Calculated properties

crystal  space group  method  volume [Å³/atom]  lab value
omega-phase zirconium  -  DFT-r2SCAN  23.1  Zr (Im-3m): volume = 23.72 Å³/atom (diffraction)
Cs2(N3)Br  P4/mbm  r2SCAN+rVV10  26.7  -
KScSnO4  Pm  DFT-r2SCAN  15.8  -
LuHf2N2  R-3m  DFT-PBEsol  14.3  -
ScHf4N5  C2/m  DFT-r2SCAN  11.5  -
SrHg(CO3)2  P21/c  DFT-r2SCAN  14.2  -
SiB2O5  I-4  DFT-PBE  25.2  -
MoRe2B  Cmcm  DFT-r2SCAN  12.5  -
Ba2ZrS4  I4/mmm  r2SCANh  28.0  -
Cu2TiCl6  R-3  r2SCAN+rVV10  21.1  -
KMnTaCl7  P42/mmc  r2SCAN+rVV10  24.6  -
Mn2O3(OH)  Pmn21  r2SCAN+U  9.3  -